Within hybrid DFT (HSE06), CsBa2I4Cl (space group I4/mcm) is found to have a theoretical band gap of 4.51 eV.
Ca6SnN2Se (space group P4/mmm) was studied in hybrid DFT (HSE06), where its theoretical band gap equals 0.71 eV.
Within DFT (r2SCAN), Ti2MoH2 (space group I4/mmm) is found to have a theoretical band gap of 0.00 eV.
La2GeI2 (space group R-3m) was studied in hybrid DFT (HSE06), where its theoretical band gap equals 0.73 eV.
orthorhombic perovskite NaMgH3 was studied in hybrid DFT (HSE06), where its theoretical band gap equals 4.58 eV.
Within hybrid DFT (HSE06), HfSnO4 (space group P2/c) is found to have a theoretical band gap of 5.27 eV.
Within DFT (r2SCAN), LiTa(BO3)2 (space group R-3) is found to have a theoretical band gap of 4.59 eV.
Within r²SCAN+rVV10, RbOs2P2 (space group I4/mmm) is found to have a theoretical band gap of 0.00 eV.
Within r²SCAN+rVV10, Ge3(PO4)Cl3 (space group R3) is found to have a theoretical band gap of 4.10 eV.
Within hybrid DFT (HSE06), CdZr(AsO4)2 (space group I-4m2) is found to have a theoretical band gap of 5.30 eV.
KBi (space group P212121) was studied in r²SCAN+rVV10, where its theoretical band gap equals 0.68 eV.
ZrCuSiAs-type LaZnAsO (space group P4/nmm) was studied in hybrid DFT (HSE06), where its theoretical band gap equals 1.31 eV. When it is measured, the band gap is 1.5 eV (tetragonal ZrCuSiAs-type, quoted from earlier work).
Within hybrid DFT (HSE06), MoTeO5 (space group P2_1) is found to have a theoretical band gap of 3.28 eV.
Within hybrid DFT (HSE06), NaMg2TcN4 (space group Pmn2_1) is found to have a theoretical band gap of 3.08 eV.
PbPtI6 (space group R-3) was studied in hybrid DFT (HSE06), where its theoretical band gap equals 1.04 eV.
Within hybrid DFT (HSE06), grossite CaAl4O7 is found to have a theoretical band gap of 5.87 eV.
Within hybrid DFT (HSE06), LiMgGaTeO6 (space group R3) is found to have a theoretical band gap of 4.24 eV.
TlMoO3 (space group Pm-3m) was studied in DFT (r2SCAN), where its theoretical band gap equals 0.00 eV.
ThPoO4 (space group P4/mmm) was studied in hybrid DFT (HSE06), where its theoretical band gap equals 1.97 eV.
Within DFT (r2SCAN), Sc3BN (space group P3m1) is found to have a theoretical band gap of 0.00 eV.
Within r²SCAN+rVV10, WO2I2·H2O (space group Pmn2_1) is found to have a theoretical band gap of 0.77 eV.
Within hybrid DFT (HSE06), Rb3IF2 (space group P-3m1) is found to have a theoretical band gap of 3.98 eV.
cubic double perovskite Ba2ZnUO6 was studied in hybrid DFT (HSE06), where its theoretical band gap equals 3.62 eV.
YAg2Cd (space group Fm-3m) was studied in DFT (r2SCAN), where its theoretical band gap equals 0.00 eV.